| Compound | Space group | System | measured | Theory | Remark | Cell volume per atom [A^3/atom] |
|---|---|---|---|---|---|---|
| rhombohedral Ni3C | - | - | - | SG4 | - | 9.5 |
| GaAl2As3 | I-4m2 | at 2 GPa | - | vdW-DF2 | - | 24.3 |
| AgCu2Ti | I-4m2 | - | - | LDA | - | 13.4 |
| In2S3 | Imm2 | - | In2S3 (R-3c): volume = 21.83 Å³/atom (diffraction) | GGA-PBEsol | - | 25.6 |
| ZrTiCu | P4/mmm | - | - | r2SCAN-L | - | 17.4 |
| Lu3ScB8 | P6/mmm | - | - | HISS | - | 10.8 |
| V3Ge2Sn | Imm2 | - | - | AM05 | doubtful: it relaxed to a cell whose proportions differ from the given one's by over 8% | 17.6 |
| YNiBi | P6_3/mmc | - | - | LDA | - | 20.8 |
| KBaBO3 | C2/m | - | - | GGA-PBEsol | - | 15.1 |
| LaHS2 | P2_1/m | - | - | BLYP | - | 24.1 |
| CoNiCu | Imm2 | - | - | HSE | doubtful: it relaxed to a cell whose proportions differ from the given one's by over 8% | 11.9 |
| C2F6S | P2_1/m | at 4 gigapascals | - | rVV10 | - | 11.4 |
| Hg2Zn2SeTe3 | P-4m2 | - | - | LDA | - | 28.5 |
| NaMgCuSe2 | P2/c | - | - | MS-B86bl | - | 24.8 |
| Si4GeC3 | P-43m | - | - | r²SCAN | - | 12.7 |
| L12 Ni3Fe | Pm-3m | - | volume = 11.14 Å³/atom (diffraction) | MACE-MPA-0 (machine-learned potential) | - | 11.2 |
| Zr6InAl | Pm-3 | - | - | rev-vdW-DF2 | - | 21.5 |
| Y2Zn2NiPtGe4 | C222 | - | - | r²SCAN | - | 17.4 |
| VMnAl2 | F-43m | uniaxial strain ε = -3% along [110] | - | GGA-PBEsol | - | 12.5 |
| R-Nb2O5 | C2/m | -2% uniaxial strain along [010] | unstrained Nb2O5 (C2/m): volume = 14.64 Å³/atom (diffraction) | r²SCAN | - | 13.9 |
| TiMoSe4 | P-6m2 | - | - | rVV10 | - | 22.1 |
| V6ZnAu | Pm-3 | - | - | MACE-MPA-0 (machine-learned potential) | - | 14.0 |
| MgCdO2 | R3m | +1.2% equibiaxial strain in (0001) | - | rVV10 | - | 14.7 |
| Cd4S3O | Cm | - | - | LDA | - | 21.6 |
| CaY3 | P-6m2 | - | - | r²SCAN | - | 35.4 |
| In7NP6 | R3m | - | - | PBE0 | - | 24.1 |
| CuAl2-type AgIn2 | - | -2% equibiaxial strain in (001) | unstrained AgIn2 (I4/mcm): volume = 22.17 Å³/atom (diffraction) | GGA-PBEsol | - | 21.3 |
| K2Ag4BiAs | Pmm2 | - | - | GGA-PBEsol | - | 27.3 |
| Sc2Au3Cu | P4mm | - | - | r²SCAN | - | 17.5 |
| Al4NP2Sb | P-4m2 | +0.8% biaxial strain in the (110) plane | - | r2SCAN+SOC | - | 19.3 |
| cotunnite (PbCl2) | Pnma | at 2 gigapascals | PbCl2 (Pnma) at ambient pressure: volume = 25.91 Å³/atom (diffraction) | LDA | - | 23.2 |
| L10 FePt | P4/mmm | - | volume = 13.70 Å³/atom (diffraction) | HSE | - | 14.2 |